According to PBE+D4, the (11-20) face of BaCa2S3 (space group P-3m1, No. 164) (t_film = 6.2 Å) (remark: doubtful: it includes the strain energy of another functional's geometry) has an E_surf of 0.91 J/m^2.
According to PET-OMAD-S (machine-learned potential), Si4GeC3 (space group P-43m, No. 215) has a volume of 12.6 Å³ per atom.
According to DFT-r2SCAN, a neutral Pb interstitial in SnPbSi4Ge6 (space group Pm) (24-atom cell) has a mean density of states in a window of roughly ±0.4 eV centred on E_F of 0.185 states/eV per atom.
At the DFT-PBEsol level, L10 PdAu (remark: doubtful) shows a mean density of states in a window of roughly ±0.2 eV centred on E_F of 0.664 states/eV per atom.
In experiments on C (graphene monolayer, P63/mmc), the work function is 4.65 eV (monolayer, ultraviolet photoemission spectroscopy). According to r2SCAN+rVV10, a nanosheet of graphite (C) (space group P63/mmc, No. 194) (2 ML) has an electron work function of 4.31 eV.
At the DFT-PBE level, the (100) face of SnSiO4 (space group P-421m, No. 113) (t_film = 8.9 Å) shows an E_surf of 0.89 J/m^2.
According to PBE+D3(BJ), a nanosheet of Bi3SbTe6 (space group Pm, No. 6) (3 ML) has an energy of cleavage of 0.43 J/m^2.
At the AM05 level, NiCu (space group C2/m, No. 12) (remark: doubtful: it includes the strain energy of another functional's geometry) shows an E_form of 0.05 eV/atom.
At the WC level, zinc-blende SiGe shows a volume of 21.8 Å³ per atom.
At the HSE06@PBE level, the (0001) surface of β-Ge3N4 (space group P63/m) (6.2 Å film) shows a calculated band-gap energy of 2.30 eV.
At the PBE+D3(BJ) level, a sheet of ZrTe5 (space group Cmcm) (1 layer) shows an E_form of -0.37 eV/atom.
According to PET-OMat-S (machine-learned potential), Sn7GeSi4C4 (space group Cm) has an E_form of 0.21 eV/atom.